Simulation summary

When Zr6AuAg (Pm-3) is calculated with MS1, the volume is 21 Å³ per atom.

We ran DFT (LDA) on In$_{2}$Se$_{5}$ (I4/m, tetragonal) and found that its volume is 25 Å³ per atom.

We ran PET-OMAD-S (machine-learned potential) on double perovskite Ba$_{2}$YSbO$_{6}$ and found that its volume is 15 Å³ per atom.

We ran hybrid DFT (HSE06) on CaYRh$_{2}$ (Fm$\bar{3}$m, cubic) and found that its volume is 20 Å³ per atom.

We ran r2SCAN+rVV10 on TiIrCoAl (F$\bar{4}$3m, cubic) (P = 16 GPa) and found that its volume is 13 Å³ per atom.

We ran r2SCAN+rVV10+SOC on PbSnSeS (Pmm2) and found that its volume is 27 Å³ per atom.

We ran hybrid DFT (HSE06) on SiGeS$_{2}$Se$_{2}$ (P1, triclinic) and found that its volume is 26 Å³ per atom.

When Hf$_{5}$Pt$_{3}$ (P$\bar{4}$m2, tetragonal) ([001] axis strained uniaxially by +3%) is calculated with DFT (PBEsol), the volume is 18 Å³ per atom.

We ran PET-OMat-S (machine-learned potential) on Cu$_{2}$Si (Fm$\bar{3}$m, cubic) and found that its volume is 14 Å³ per atom.

We ran MACE-MPA-0 (machine-learned potential) on Sc$_{2}$GeTe$_{4}$ (C2/m, monoclinic) and found that its volume is 30 Å³ per atom.

We ran PET-MAD-S 1.6 (machine-learned potential) on rhombohedral aluminium carbide ([11$\bar{2}$0] axis strained uniaxially by +1%) and found that its volume is 12 Å³ per atom. In experiments on unstrained Al4C3 (R-3m), the volume is 11.42 Å³/atom (diffraction).

We ran DFT (r2SCAN) on MgZnSSe (R3m, rhombohedral) (-1.6% (10$\bar{1}$0) biaxial strain) and found that its volume is 22 Å³ per atom.

When ScAlTe$_{3}$ (P2$_{1}$/m, monoclinic) is calculated with DFT (PBEsol), the volume is 32 Å³ per atom.

We ran DFT (PBEsol) on ZrHf3C4 (Pmmm) and found that its volume is 12 Å³ per atom.

When cobalt monosilicide (Pnma, orthorhombic) is calculated with r2SCAN-L, the volume is 11 Å³ per atom.

When CdHgZn2Se4 (Cm) (+1% uniaxial strain along [100]) is calculated with Stillinger-Weber (force field), the volume is 25 Å³ per atom.